First-principles data

trigonal GaAlNAs in P3m1, #156
functional: PBE
V/N: 17 Å3/atom

fcc palladium
functional: PET-OMat-S (machine-learned potential)
V/N: 15 Å3/atom
experimental value: volume 14.71 Å³/atom (diffraction)

AlGa2P3 in P3m1
functional: PW91
V/N: 21 Å3/atom

monoclinic PdNiTe2Se2 in P2, #3, 2/2 superlattice
functional: PBEsol
V/N: 21 Å3/atom